DFT results

r2SCAN+D3(BJ) predicts that beta-InSe (sheared by +2.25% between the [11-20] and [1-100] axes) has a strain-induced change in total energy of 1.097 meV/atom and a shear stress of 0.529 GPa.
r2SCANh predicts that MgAl2SnO6 (P-3m1) (at 3 GPa) has a computed bandgap energy of 1.57 eV.
r2SCAN gives Ga4Au4PdNi3Pt4 (I4mm, no. 107) an atomic volume of 14.5 A^3/atom.
EV93 gives ordered GaSe0.75S0.25 (P63mc, no. 186) a harmonic average of the effective mass of holes over crystal directions of 0.418 mₑ.
HSE06+D3 gives C16H10HgN4S4 (C2, no. 5) (under an applied pressure of 3 GPa) a cell parameter a of 22.38 Å, a cell length b of 4.602 Å, a lattice constant c of 7.777 Å, a density of 2.590 g/cm3, a mean NN distance of 1.255 Å and a min. S–1NN distance of 1.628 Å. When C16H10HgN4S4 (C2) is measured, a = 23.066, b = 5.003, c = 8.022 Å (single crystal, 105 K, single-crystal diffraction, on the paper's own axes).
r2SCAN predicts that Ag3AsS4 (Pmn21, no. 31) (under an applied pressure of 2 GPa) has an atomic volume of 21.4 A^3/atom. Experiment gives Ag3AsS4 (Pmn21) at ambient pressure a volume of 22.33 Å³/atom (diffraction).
r2SCAN gives MnTiO3 (R3c, no. 161) (under an applied pressure of 10 GPa) an atomic volume of 10.2 A^3/atom. In experiments on MnTiO3 (R-3) at ambient pressure, the volume is 10.89 Å³/atom (diffraction).
r2SCAN predicts that Nb2HfSi3Ge3 (C2, no. 5) has a near-Fermi-level density of states (DOS, window half-width ≈ 0.2 eV) of 0.223 states/eV per atom.
GW (G0W0@HSE06) predicts that BiSnSe3 (R-3, no. 148) has a computed Eg^dir of 0.822 eV.
r2SCAN predicts that PbCu7 (Fm-3m, no. 225) has a density of 10.21 g/cm3, a mean NN distance of 2.656 Å, a cell parameter a of 7.513 Å and a mean bond length between the Pb site and its 12 nearest neighbours of 2.656 Å.
PBEsol+SOC gives NpSi (P21/m) a total magnetic moment per atom of 0.00 Bohr magnetons per atom.
vdW-DF-cx gives FeTa6P2 (P-62m, no. 189) (sheared by +1.12% between the [1-100] and [11-20] axes) a near-Fermi-level density of states (DOS, window half-width ≈ 0.2 eV) of 0.694 states/eV per atom.
r2SCAN gives body-centered cubic W (uniaxially strained by -1.5% along [111]) a computed bandgap energy of 0.00 eV. Experiment gives unstrained W (Im-3m) a band gap of 0 eV (a metal, no gap).
vdW-DF-cx gives Ti3Co7 (C2/m) (at 10 GPa) a computed bandgap energy of 0.00 eV.
EV93 gives InPd6Mn (I4mm, no. 107) a near-Fermi-level density of states (DOS, window half-width ≈ 0.4 eV) of 0.731 states/eV per atom, an electron spin polarization in an energy window around EF of 3.00 % and a max. atomic spin moment ms of 3.963 μB.
optPBE-vdW predicts that AlMn2B2 MAB phase (+2.4% (100) biaxial strain) has a near-Fermi-level density of states (DOS, window half-width ≈ 0.2 eV) of 0.516 states/eV per atom, an electron spin polarization in an energy window around EF of 52.28 %, a max. atomic spin moment ms of 0.491 μB, a strain-induced change in total energy of 11.02 meV/atom and an average in-plane stress (tensile positive) of 7.643 GPa. When unstrained AlMn2B2 (Cmmm) is measured, the ordered moment is 0.71 μB (for Mn, at 1.6 K, by neutron diffraction).